Simulation summary

| compound | space group | system | experimental value | method | remark | E_vac − EF [eV] |
|---|---|---|---|---|---|---|
| (11-20) AlInNSb surface | R3m | t_film = 5.9 Å | - | DFT-PBE | doubtful | 4.72 |
| GaScS3 | P3m1 | free-standing 2D crystal, 2 monolayers | - | PBE+D3(BJ) | doubtful | 3.62 |
| (100) LaGeSn surface | I-4m2 | t_film = 6.5 Å | - | DFT-PBE | - | 3.16 |
| (11-20) AuPt surface | P-6m2 | t_film = 5.6 Å | - | DFT-PBE | - | 5.24 |
| zirconium monosulfide (ZrS) | - | film, in (10-10) orientation,, about 12 Å thick, with selenium in place of the outermost sulfur | - | DFT-HSE06 | - | 3.76 |
| (110) CsCl-type MgAu surface | - | t_film = 9.2 Å | - | DFT-PBEsol | - | 4.16 |
| Pt3VSe8 | P-3m1 | free-standing 2D crystal, layer number N = 1 | - | PBE+D3(BJ) | - | 5.26 |
| niobium disilicide (NbSi2) | - | film, in (0001) orientation,, with a thickness of about 9 Å | - | optB88-vdW | - | 4.21 |
| (11-20) SnGe surface | P6_3/mmc | t_film = 6.2 Å | - | DFT-r2SCAN | - | 4.55 |
| (110) bcc wolfram surface | - | t_film = 6.8 Å | work function = 5.3 eV (bcc, single crystal, (110) face, thermionic emission) | DFT-PBE | - | 4.81 |
| (0001) 4H-metallic silver surface | P6_3/mmc | t_film = 16.5 Å | Ag (Fm-3m): work function = 4.3 eV (bulk) | DFT-PBEsol | - | 4.57 |
| (010) VTiO4 surface | Cmmm | t_film = 9.9 Å | - | DFT-PBE | - | 5.35 |
| TaMoN2 | P-3m1 | (10-10) surface, 9.9 Å film | - | DFT-PBEsol | - | 4.33 |
| Nb2W3 | Fmmm | (010) surface, 6.8 Å film | - | DFT-PBE | - | 4.71 |
| (110) B2 nickel monoaluminide surface | - | t_film = 8.2 Å | work function = 4.81 eV (CsCl structure (B2), (110) face, photoemission low-energy cutoff) | DFT-r2SCAN | - | 4.81 |
| (0001) RuCo3 surface | P6_3/mmc | t_film = 6.0 Å | - | DFT-PBEsol | - | 5.12 |
| iron monoaluminide (FeAl) | Pm-3m | (110) facet, t_film = 10.1 Å | - | DFT (LDA) | - | 4.80 |
| (11-20) Al2GaCu2 surface | P3m1 | t_film = 8.2 Å | - | DFT-PBEsol | - | 4.52 |
| (111) CaF2-type nickel disilicide surface | - | t_film = 15.6 Å | NiSi2 (Fm-3m): work function = 5.03 eV | DFT-PBEsol | - | 4.61 |
| TiGeSb | P4/nmm | (100) surface, 5.5 Å film | - | DFT-PBE | - | 4.34 |
| molybdenum mononitride (MoN) | P6_3/mmc | (11-20) facet, t_film = 7.1 Å | MoN (phase not stated): work function = 5.33 eV (capacitor top electrode material) | DFT-PBE | - | 4.22 |
| (110) α-thorium surface | - | t_film = 7.0 Å | Th (Fm-3m): work function = 3.3 eV (polycrystal) | DFT-PBEsol | - | 3.31 |
| (001) epsilon-iron monosilicide surface | P2_13 | t_film = 6.7 Å | - | DFT-PBEsol | doubtful | 4.67 |
| (010) TiZrSi2 surface | Pmn2_1 | t_film = 20.1 Å | - | DFT-PBE | - | 2.60 |
| ZrSeTe | P3m1 | free-standing 2D crystal, 3 monolayers | - | DFT (LDA) | - | 5.18 |
| (110) Al2CoPtRu2 surface | P4mm | t_film = 4.1 Å | - | DFT-r2SCAN | doubtful | 4.86 |
| NbW3Se2Te6 | Pm | free-standing 2D crystal, 2 monolayers | - | r2SCAN+rVV10 | doubtful | 4.58 |
| SnGe4C | P3m1 | (11-20) surface, 7.7 Å film | - | DFT-r2SCAN | - | 4.31 |
| Sn3SSe3Te2 | - | substitutional As impurity at the Se site (site 3 of 3) in a sheet, 11.1% As doping | - | PBEsol+D3(BJ) | doubtful: the k-mesh, or the interpolation on it, may be too coarse | 5.51 |
| iron palladium (FePd) | R-3m | (11-20) facet, t_film = 8.2 Å | - | DFT-PBE | - | 4.43 |
| (11-20) Bi2ZrSr surface | R-3m | t_film = 6.5 Å | - | optB88-vdW | - | 3.80 |
| CuCa2O2Br2 | - | neutral vacancy on the Ca sublattice in a sheet, 28-atom supercell | - | DFT-r2SCAN | doubtful | 6.55 |